| Formula | Symmetry | Case | measured | Functional | Result |
|---|---|---|---|---|---|
| wurtzite cadmium telluride | - | (10-10) face, 4.0 Å film | CdTe (P63mc): band gap 1.47 eV (film, UV-Vis absorption) | HSE06@PBE | calculated band gap 2.5 eV |
| HfZrZn | I4mm, No. 107 | (110) face, 6.8 Å film | - | DFT-PBEsol | DOS near E<sub>F</sub> (about ±0.2 eV) 1.019 states/eV per atom |
| ZnTe (zinc telluride) | Imm2, No. 44 | neutral zinc vacancy defect, under -3% of biaxial strain in the (110) plane, 32-atom cell | undoped ZnTe (phase not stated): band gap 2.26 eV (300 K, direct; zincblende and wurtzite not distinguished) | DFT (LDA) | calculated largest E<sub>g</sub> near the Fermi energy 1.106 eV; calculated E<sub>gap</sub> (HOMO-LUMO) 0.000 eV |
| normal spinel zinc orthostannate | Fd-3m, No. 227 | nitrogen dopant on an oxygen site, 12.5% N | - | DFT-PBE | a-axis lattice constant 8.766 Å; average nearest-neighbor distance at the 4-coordinate dopant site 2.057 Å; per-atom volume change ΔV/V<sub>0</sub> 0.314 % |
| rutile vanadium dioxide | P4<sub>2</sub>/mnm, No. 136 | (001) face, 4.2 Å film | - | DFT (r2SCAN) | CBM depth below vacuum 5.0 eV |
| wurtzite cadmium sulfide | P6<sub>3</sub>mc, No. 186 | (11-20) face, 6.2 Å film | bulk CdS (P63mc): band gap 2.4 eV (bulk) | HSE06@PBE | calculated band gap 3.0 eV |
| antifluorite Li2S | Fm-3m | Ni substituting for Li, 1 in 32 | - | DFT-PBEsol | total magnetization of the cell 1 μ_B; max. atomic spin moment m<sub>s</sub> 0.843 μ_B |
| GeCSi<sub>10</sub> | P1, No. 1 | - | - | LAK | calculated largest E<sub>g</sub> near the Fermi energy 0.491 eV; calculated E<sub>gap</sub> (HOMO-LUMO) 0.491 eV |
| beta-lithium sulfate | - | (100) face, 8.1 Å film | - | HSE06@PBE | calculated minimum direct band gap 7.575 eV |
| InSb (indium antimonide) | - | (110) face, 9.4 Å film | electron affinity 4.59 eV (single crystal, (110) face, photoelectric threshold minus gap) | HSEsol | CBM depth below vacuum 3.8 eV |
| δ′-niobium nitride | P6<sub>3</sub>/mmc, No. 194 | oxygen dopant on a nitrogen site, 1 in 18 | - | DFT-PBEsol | energy of substitution -0.7 eV |
| InTe (indium monotelluride) | P6<sub>3</sub>/mmc, No. 194 | freestanding sheet, 1 layer | - | PBEsol+D3 | CBM depth below vacuum 3.7 eV |